{"formula": "PbMg3S2Se2", "sg": "Cmmm", "xc": "RPBE", "effective mass of electrons [m₀]": 0.21}
{"formula": "Na2Mn2AsP", "sg": "P4mm", "xc": "DFT (PBEsol)", "remark": "not the ground state", "mean atomic volume [A^3/atom]": 16.8}
{"formula": "PtNi3Ge2Si2", "sg": "Pm", "case": "+1% uniaxial strain along [010]", "xc": "DFT (LDA)", "electronic density of states near the Fermi level (within about 0.4 eV) [states/eV per atom]": 0.299}
{"formula": "Na2SeO3", "sg": "P321", "case": "+2.25% biaxial strain in the (0001) plane", "xc": "DFT (LDA)", "calculated energy gap [eV]": 3.90}
{"formula": "NiAs-type BaO", "case": "+1% biaxial strain in the (0001) plane", "xc": "DFT (r2SCAN)", "mean atomic volume [A^3/atom]": 20.9}
{"formula": "Mn2Co3Pt3", "sg": "Pmm2", "xc": "DFT (LDA)", "electronic density of states near the Fermi level (within about 0.2 eV) [states/eV per atom]": 1.522, "near-EF spin polarization [%]": 20.26, "largest local spin magnetic moment μ_spin [μ_B]": 2.683}
{"formula": "VPt2Te6", "case": "2D sheet", "xc": "DFT (PBEsol)", "electronic density of states near the Fermi level (within about 0.2 eV) [states/eV per atom]": 0.525, "near-EF spin polarization [%]": 69.09, "largest local spin magnetic moment μ_spin [μ_B]": 1.595}
{"formula": "PtFeRu2O6", "sg": "Cmmm", "xc": "DFT (r2SCAN)", "largest local spin magnetic moment μ_spin [μ_B]": 3.670}
{"formula": "Ga4TeSeS2", "sg": "Fmm2", "xc": "DFT (PBEsol)", "enthalpy of formation [eV atom⁻¹]": -0.37}
{"formula": "GeBiSbS4", "case": "sheet, +2% biaxial strain in its plane", "xc": "HSE06@PBE", "remark": "doubtful", "conduction band minimum below the vacuum level [eV]": 5.10}
{"formula": "Sb4Se3Te3", "case": "sheet", "xc": "HSE06@PBE", "conduction band minimum below the vacuum level [eV]": 4.66}
{"formula": "Fe2PtNi9", "sg": "P4/mmm", "case": "+3% biaxial strain in the (100) plane", "xc": "EAM (force field)", "mean atomic volume [A^3/atom]": 11.3}
{"formula": "ZnSe", "sg": "P63/mmc", "xc": "DFT (r2SCAN)", "mean atomic volume [A^3/atom]": 19.0, "expt.": "ZnSe (F-43m): volume = 22.76 Å³/atom (diffraction)"}
{"formula": "In2ZrN2S2", "sg": "P-6m2", "case": "at 8 GPa", "xc": "BLYP", "calculated energy gap [eV]": 0.00}
{"formula": "Ni3Sb", "sg": "Pm-3m", "xc": "DFT (PBEsol)", "remark": "without LO-TO splitting", "top zone-centre optical mode [1/cm]": 253}
{"formula": "Pr2O3", "sg": "P-3m1", "xc": "hybrid DFT (HSE06)", "largest local spin magnetic moment μ_spin [μ_B]": 1.892}
{"formula": "SnGe2SiO8", "sg": "C2", "xc": "DFT (PBE)", "effective mass of electrons [m₀]": 0.56}
{"formula": "ZrSi2O6", "sg": "C2", "case": "+2% uniaxial strain along [100]", "xc": "GLLB-SC", "remark": "doubtful", "directionally averaged hole effective mass (harmonic mean) [m₀]": 3.052}
{"formula": "ordered MnSe0.25Te0.75", "sg": "P4mm", "xc": "DFT (PBE)", "calculated energy gap [eV]": 0.36}
{"formula": "Au2BiAsO8", "sg": "C2", "xc": "PBEsol+D3(BJ)", "calculated energy gap [eV]": 1.13}
{"formula": "TiN", "xc": "WC", "remark": "without LO-TO splitting", "top zone-centre optical mode [1/cm]": 531}
{"formula": "A7 Sb", "case": "+1.5% uniaxial strain along [0001]", "xc": "PET-OMat-S (machine-learned potential)", "mean atomic volume [A^3/atom]": 32.2, "expt.": "unstrained Sb (R-3m): volume = 30.21 Å³/atom (299 K, diffraction)"}
{"formula": "GeO", "sg": "Cmce", "xc": "r²SCAN+rVV10", "effective mass of electrons [m₀]": 0.39}
{"formula": "ordered Ge0.5Si0.5O2", "sg": "P-42_1m", "case": "at 2.5 GPa", "xc": "DFT (PBEsol)", "directionally averaged hole effective mass (harmonic mean) [m₀]": 1.263}
{"formula": "Mn3Co3Sn2", "sg": "P-4m2", "case": "-2.4% biaxial strain in the (001) plane", "xc": "rSCAN", "net magnetization [Bohr magnetons per atom]": 1.82}
{"formula": "Ba3SnTi2O9", "sg": "Amm2", "xc": "TPSS", "effective mass of electrons [m₀]": 1.07}
{"formula": "ordered Hf0.75Zr0.25O2", "sg": "P1", "xc": "SevenNet-l3i5 (machine-learned potential)", "K0 [GPa]": 191}
{"formula": "ordered Sn0.5Si0.5O2", "sg": "Cmmm", "case": "+0.5% uniaxial strain along [001]", "xc": "DFT (PBE)", "calculated Eg (direct) [eV]": 1.763}
{"formula": "Ba2ZrSnO6", "sg": "P4/mmm", "xc": "DFT (PBEsol)", "enthalpy of formation [eV atom⁻¹]": -2.87}
{"formula": "AuGaSe2", "sg": "P3m1", "xc": "DFT (r2SCAN)", "electronic density of states near the Fermi level (within about 0.2 eV) [states/eV per atom]": 0.231, "⟨vF⟩ [10⁵ m/s]": 3.756}
{"formula": "ThB2C", "sg": "R-3m", "xc": "r²SCAN+SOC", "enthalpy of formation [eV atom⁻¹]": -0.62}
{"formula": "LiV2O4", "sg": "P2_1/m", "case": "-3% uniaxial strain along [001]", "xc": "PBE+rVV10L", "calculated energy gap [eV]": 0.00}